Calculated properties

tau-MnAl in P4/mmm, +1% uniaxial strain along [100], other dimensions held by r²SCAN (remark: without LO-TO splitting) => top optical phonon 321 cm-1
CaGeO3 (calcium metagermanate) in Cmcm by r²SCAN (remark: without LO-TO splitting) => top optical phonon 734 cm-1
BeHgSn2As4 in I-4 by r²SCAN (remark: without LO-TO splitting) => top optical phonon 471 cm-1
ordered Ta0.5Nb0.5W0.5Mo0.5 in I4/mmm, (001) in-plane biaxial strain of -1.5%, no out-of-plane cell relaxation by MACE-MPA-0 (machine-learned potential) (remark: without LO-TO splitting) => top optical phonon 243 cm-1
SiC (carborundum) in P3m1, +3% [11-20] uniaxial strain, lateral dimensions fixed by r²SCAN (remark: without LO-TO splitting) => top optical phonon 926 cm-1; vs measured: unstrained SiC (3-layer polytype, F-43m): highest zone-centre phonon 795 cm⁻¹ (Raman)
BaSnSeTe in Pmm2 by SevenNet-0 (machine-learned potential) (remark: without LO-TO splitting) => top optical phonon 122 cm-1
Lu3CuO6 in P-1, uniaxial strain ε = +2% along [100] by r²SCAN (remark: without LO-TO splitting) => top optical phonon 645 cm-1
Nb2Zn in P4/nmm by MACE-MPA-0 (machine-learned potential) (remark: without LO-TO splitting) => top optical phonon 205 cm-1
Rb2TeCl2Br4 in I4/m by PBEsol (remark: without LO-TO splitting) => top optical phonon 255 cm-1
chalcopyrite AGS in I-42d, uniaxial strain ε = +2.4% along [110] by AM05 (remark: without LO-TO splitting) => top optical phonon 346 cm-1; vs measured: unstrained AgGaS2 (I-42d): highest zone-centre phonon 368 cm⁻¹ (a transverse E mode)
AgCNS in Pnnm by PBEsol (remark: without LO-TO splitting) => top optical phonon 2144 cm-1; vs measured: AgCNS (C2/c): highest zone-centre phonon 2150 cm⁻¹ (powder, Raman)
1T-palladium ditelluride, uniaxial strain ε = -2.25% along [0001] by PET-OMat-S (machine-learned potential) (remark: without LO-TO splitting) => top optical phonon 175 cm-1
ReIn in P6/mmm by PBEsol (remark: without LO-TO splitting) => top optical phonon 247 cm-1
ScRhPt2 in P4/mmm by PET-OMat-S (machine-learned potential) (remark: without LO-TO splitting) => top optical phonon 234 cm-1
RbTaAs2 in I-42d by PET-MAD-S 1.6 (machine-learned potential) (remark: without LO-TO splitting) => top optical phonon 344 cm-1
MgCd2BeTe4 in Pm by r²SCAN (remark: without LO-TO splitting) => top optical phonon 415 cm-1